Simulation summary

According to r2SCAN, rhombohedral Pb₂ZrHfO₆ [R3m] (+1.6% [0001] uniaxial strain) has an atomic volume of 14.6 Å3/atom.

According to PBE, rhombohedral Sr₂NCl [R3̄m] (-3% (0001) biaxial strain) has an atomic volume of 22.6 Å3/atom. As measured, unstrained Sr2NCl (R-3m) has a volume of 22.81 Å³/atom (diffraction).